First-principles data

LiGaC (space group F-43m) / PET-OMat-S+D3(BJ) (machine-learned potential) / longitudinal sound velocity vl (polycrystalline) 7.628 km s⁻¹ / vt (polycrystal) 5.066 km s⁻¹ / Debye temperature ΘD from the average sound velocity 767.6 K
spinel V2MgO4 (space group Fd-3m), uniaxial [001] strain of -1.6% / DFT (PBEsol) (remark: not the ground state) / lowest zone-centre optic mode frequency (negative when imaginary) -79.04 cm⁻¹
Li2Rb2TeSe (space group Imma), uniaxial [001] strain of +1% / r2SCAN meta-GGA / calculated smallest direct gap 2.813 eV
Ga3InP3As (space group Amm2), uniaxial [001] strain of -1% / GFN1-xTB (tight binding) (remark: without LO-TO splitting) / highest phonon wavenumber at q = 0 (without LO–TO splitting) 339 cm⁻¹
NaK7Se4 (space group P-43m) / DFT (PBEsol) / compression modulus 18 GPa
PdTlRbF3Br (space group Pm), biaxially strained by +1% in the (001) plane / DFT (PBEsol) / E(ε) − E(0) 0.579 meV/atom / ⟨σ∥⟩ (tension positive) 0.410 GPa
AgTiZr (space group I4mm) / rev-vdW-DF2 / lowest zone-centre optic mode frequency (negative when imaginary) 122.6 cm⁻¹
TiW2SiC4 (space group P3m1), biaxially strained by +2% in the (0001) plane / HSE06 hybrid DFT / calculated band gap 0.00 eV
A15 Nb3Te / HSE12s+SOC / near-Fermi-level density of states (DOS, window half-width ≈ 0.4 eV) 0.446 states/eV per atom
InAuNi2 (space group P4/mmm) / HSE06 hybrid DFT / ΔEf -0.12 eV atom⁻¹
Au4Ru4MoTa3 (space group Imm2) / vdW-DF-C09 (remark: doubtful: it includes the strain energy of another functional's geometry) / mixing energy relative to TaRuAu and MoRuAu in the I4mm structure 10.86 meV/atom
HfSnS2Se2 (space group Cm) / rVV10 / compression modulus 31 GPa
HgAg2SiTeSe3 (space group Pmn2_1) / r2SCAN meta-GGA / cell volume per atom 27.1 Å^3/atom
Al3In2AsSb4 (space group R3m) / HSE06 hybrid DFT / ΔEf -0.26 eV atom⁻¹
HgMgS2 (space group Cm) / DFT (PBEsol) / ΔEf -0.81 eV atom⁻¹
CaFe2Si2 (space group I4/mmm) / r2SCAN meta-GGA / a-axis lattice constant 3.852 angstrom / unit cell dimension c 10.51 angstrom / crystallographic density Dx 4.427 g/cc / average nearest-neighbour interatomic distance 2.495 angstrom / shortest Fe nearest-neighbour distance 2.370 angstrom / longest Fe bond length in the first coordination shell 2.370 angstrom [experiment: a = 3.939 Å (powder X-ray diffraction)]
LaIrSi3 (space group I4mm) / PBEsol+SOC / calculated band gap 0.00 eV [experiment: band gap 0 eV (a metal, no gap)]
Al6BAs7 (space group R3m) / r2SCAN+D3(BJ)-ATM / electron band mass 0.13 m_e
HgCPN (space group P2_1/m) / rVV10 / cell volume per atom 20.9 Å^3/atom
MnRb2GeS4 (space group I-42m) / SevenNet-l3i5 (machine-learned potential) / compression modulus 20 GPa
RhCoNb10 (space group C2/m), biaxially strained by +1.5% in the (100) plane / DFT (PBEsol) / a-axis lattice constant 8.943 angstrom / lattice parameter b 6.573 angstrom / unit cell dimension c 7.217 angstrom / crystallographic density Dx 9.015 g/cc / average nearest-neighbour interatomic distance 2.763 angstrom / shortest Co nearest-neighbour distance 2.759 angstrom
Fe2B (space group C2/m) / r2SCAN meta-GGA / ΔEf -0.20 eV atom⁻¹ [experiment: Fe2B (I4/mcm): formation enthalpy -71.13 kJ/mol (298 K)]
BaInBO3F2 (space group P63/m) / r2SCAN meta-GGA / cell volume per atom 13.3 Å^3/atom
NiSi (space group P63/mmc) / HSE06 hybrid DFT / calculated band gap 0.00 eV [experiment: NiSi (Pnma): band gap 0 eV (metallic, no gap)]